DFT results

* InGaSe2 (P63mc), sheet, 2 layers: HSE06@PBE (remark: doubtful) ionization potential 6.11 eV
* epsilon-Ti2N (P42/mnm), (100) surface, 12.3 Å film: PET-OMAD-S (machine-learned potential) surface energy 2.54 J/m²
* Na$_4$ZrCO$_6$ (C2, no. 5), (100) slab, thickness t = 4.7 Å: LDA (remark: doubtful: it includes the strain energy of another functional's geometry) surface energy 0.58 J/m²
* InCu$_3$O$_2$ (R-3m, no. 166), (0001) slab, thickness t = 13.0 Å: LDA (remark: doubtful: it includes the strain energy of another functional's geometry) surface energy 0.18 J/m²
* orthorhombic tungsten monophosphide: PET-OMat-S (machine-learned potential) volume 14.7 Å³ per atom [expt.: volume 14.39 Å³/atom (diffraction)]
* sillimanite (Al$_2$SiO$_5$) (Pnma, no. 62), nitrogen dopant on an oxygen site (next to 1 Si), substituted fraction x = 1/20: HSE calculated widest gap near the Fermi level 3.355 eV, calculated gap between filled and empty levels 3.345 eV, net spin moment of the cell 1 μB, largest spin moment on one atom 0.575 μB [expt.: undoped Al2SiO5 (Pnma): band gap 9.1 eV (single crystal, XPS valence edge plus core-level electron energy loss onset)]
* Na$_2$MgSiO$_4$ (Pc, no. 7), neutral sodium vacancy defect (site 2 of 2), simulation box of 32 atoms: WC calculated widest gap near the Fermi level 3.743 eV, calculated gap between filled and empty levels 0.000 eV
* wurtzite magnesium telluride, (10-10) slab, thickness t = 7.9 Å: GGA-PBE surface energy 0.31 J/m²
* CoNi$_2$Si$_6$ (I4/mmm, no. 139), (100) slab, thickness t = 5.7 Å: GGA-PBEsol work function 4.90 eV
* Li2ZrTeO6 (R3), neutral Te vacancy, 40-atom cell, from the pure elements: MACE-MPA-0 (machine-learned potential) formation energy 13.44 eV
* Ba$_2$SnPbO$_6$, film with its surfaces parallel to the (100) planes, thickness ~9 Å, Se replacing the outermost O atoms: vdW-DF-C09 work function 6.24 eV
* Be$_2$Mg$_2$ZnO$_5$ (Imm2, no. 44): GGA-PBEsol (remark: doubtful) hole mass (harmonic mean over directions) 2.117 m_e
* CdZn$_2$Se$_3$ (P3m1, no. 156), neutral cadmium vacancy defect (site 1 of 2), simulation box of 48 atoms: r²SCAN (remark: doubtful) net spin moment of the cell 0.172 μB, largest spin moment on one atom 0.020 μB
* α-stannous selenide, free-standing 2D crystal, 1-layer-thick film: optB88-vdW electron affinity 3.52 eV [expt.: SnSe (orthorhombic (GeS-type, Pnma)): electron affinity 4.03 eV ((100) face, photoemission plus optical absorption)]
* Sn$_3$S$_2$Te$_2$Se$_2$, free-standing 2D crystal: HSE calculated band gap 1.13 eV
* GaInSb2 (P3m1): LDA lattice constant a 4.392 Å, lattice constant c 7.262 Å, density 5.858 g/cm³, mean distance to the nearest neighbour 2.664 Å, shortest distance between two atoms 2.626 Å
* K$_4$TiO$_4$ (P-1, no. 2): r2SCAN+rVV10 volume 18.6 Å³ per atom
* YLuNi$_2$Sb$_2$ (P-4m2, no. 115): PET-OMat-S (machine-learned potential) volume 20.9 Å³ per atom
* ordered CdInAl$_{0.5}$Ga$_{0.5}$O$_4$ (C2/m, no. 12): GGA-PBE mean electron effective mass 0.18 electron masses
* rock salt indium mononitride, (001) slab, thickness t = 11.6 Å: GGA-PBEsol (remark: doubtful) density of states within about 0.2 eV of the Fermi level 0.076 states/eV per atom
* molybdenum monophosphide (P3m1, no. 156), -0.8% biaxial strain in the (0001) plane: GGA-PBE density of states within about 0.4 eV of the Fermi level 0.393 states/eV per atom
* chalcopyrite AgInS2 (I-42d), (110) surface, 6.2 Å film: PET-OMat-S+D3(BJ) (machine-learned potential) surface energy 0.56 J/m²
* ordered Mo$_{0.75}$W$_{0.25}$S$_3$ (P4, no. 75): rev-vdW-DF2 (remark: doubtful: the cell and its end members may not have kept one structure) energy of mixing from WS3 and MoS3 in the P4/ncc structure -0.043 meV/atom
* rock salt titanium(III) nitride: WC density of states within about 0.2 eV of the Fermi level 0.399 states/eV per atom, mean Fermi velocity 7.394 10⁵ m/s
* W2SSe3 (P3m1), neutral Se vacancy (site 3 of 3), 24-atom cell, from the pure elements: LDA (remark: doubtful: it includes the strain energy of another functional's geometry) formation energy 3.15 eV
* BiSi$_2$NbO$_8$ (I-4m2, no. 119), (100) slab, thickness t = 6.8 Å: SevenNet-0 (machine-learned potential) surface energy 0.39 J/m²
* ordered Hf$_{0.5}$Ti$_{0.5}$Si (Pmn2$_1$, no. 31): GGA-PBEsol density of states within about 0.4 eV of the Fermi level 0.347 states/eV per atom
* BaMgC2O6 (R-3m), (11-20) surface, 7.5 Å film: r²SCAN mean distance to the nearest neighbour 1.496 Å, distance between the film's outermost nuclei 7.016 Å, shortest distance between two atoms 1.259 Å
* BN (Fmm2), sheet, 3 layers: rev-vdW-DF2 ionization potential 5.88 eV
* Bi2Sb2SeTe5, sheet: LDA electron affinity 4.58 eV
* CrNbSe$_4$ (P2/m, no. 10), free-standing 2D crystal, 1-layer-thick film: rev-vdW-DF2 mean distance to the nearest neighbour 2.516 Å, height between the outermost atoms 3.264 Å, lattice constant a 3.461 Å, lattice constant b 5.887 Å
* Cd2SiGeAs4 (I-4): GGA-PBEsol formation energy -0.08 eV per atom